How well do first-principles methods describe Ba4Ir3O10 (Cmce)?

Volume
- calculated, r²SCAN: 14.94 Å³/atom
- lab: 14.98 Å³/atom (diffraction)